Volume: calculated and measured

HgC10N2H8Br2 (Cmmm): calculated: r2SCAN+rVV10 12.35 Å³/atom | lab: 12.59 Å³/atom (296 K, diffraction)
liberite (Li2BeSiO4): calculated: DFT-PBE 9.07 Å³/atom; DFT-r2SCAN 8.78 Å³/atom; PBE+D3(BJ) 8.825 Å³/atom; DFT-HSE06 8.79 Å³/atom; the RPA on the volume (on PBEsol's orbitals) 8.84 Å³/atom | lab: 8.88 Å³/atom (diffraction)
Na2Ti3O7 (P21/m): calculated: DFT (LDA) 11.56 Å³/atom; DFT-PBE 12.42 Å³/atom; DFT-PBEsol 12.01 Å³/atom; PBE0 12.05 Å³/atom; DFT-r2SCAN 12.06 Å³/atom | lab: 12.16 Å³/atom (diffraction)
Sb2AsS2 (C2/m): calculated: DFT-PBE 25.66 Å³/atom; r2SCAN+D3(BJ) 24.44 Å³/atom; DFT (LDA) 22.88 Å³/atom; rVV10 25.68 Å³/atom; r2SCAN+D4 24.69 Å³/atom | lab: 24.04 Å³/atom (diffraction)
Ba6Mg11F34 (P-1): calculated: DFT-r2SCAN 13.16 Å³/atom | lab: 13.25 Å³/atom (diffraction)
Ba2CoCl6 (P21/c): calculated: r2SCAN+U+rVV10 25.9 Å³/atom | lab: 26.37 Å³/atom (diffraction)
C10H7Cl2NO (P-1): calculated: r2SCAN+rVV10 10.69 Å³/atom | lab: 11.49 Å³/atom (290 K, diffraction)
antifluorite K2O: calculated: DFT-PBEsol 21.31 Å³/atom; vdW-DF-cx 21.47 Å³/atom; DFT-HSE06 21.8 Å³/atom; HSE06+D3 20.23 Å³/atom; DFT-PBE 22.65 Å³/atom | lab: 22.22 Å³/atom (diffraction)
Mn5(AsO4)3Cl (P63/m): calculated: r2SCAN+U 12.61 Å³/atom | lab: 12.53 Å³/atom (296 K, diffraction)
C2H12Cl2N8O10Sr (P-1): calculated: r2SCAN+rVV10 10.19 Å³/atom | lab: 10.60 Å³/atom (153 K, diffraction)
BaVAs2O8 (P21/c): calculated: r2SCAN+U 14.21 Å³/atom | lab: 13.99 Å³/atom (diffraction)
C4H10N4O2 (C2/c): calculated: r2SCAN+rVV10 8.27 Å³/atom | lab: 9.58 Å³/atom (296 K, diffraction)
Dy2Tl (P63/mmc): calculated: DFT-PBE 28.42 Å³/atom | lab: 26.98 Å³/atom (diffraction)
PbBPO5 (P3221): calculated: mBEEF 12.07 Å³/atom; DFT-r2SCAN 11.89 Å³/atom; DFT-PBEsol 11.86 Å³/atom; DFT (LDA) 11.48 Å³/atom; DFT-HSE06 11.97 Å³/atom | lab: 11.55 Å³/atom (diffraction)
C6H7ClN2O2 (P-1): calculated: r2SCAN+rVV10 10.19 Å³/atom | lab: 10.72 Å³/atom (170 K, diffraction)
D019 WIr3 (P63/mmc): calculated: DFT-PBE 14.72 Å³/atom; vdW-DF3-opt2 14.52 Å³/atom; DFT (LDA) 14 Å³/atom; DFT-HSE06 14.24 Å³/atom; DFT-PBEsol 14.29 Å³/atom | lab: 14.35 Å³/atom (diffraction)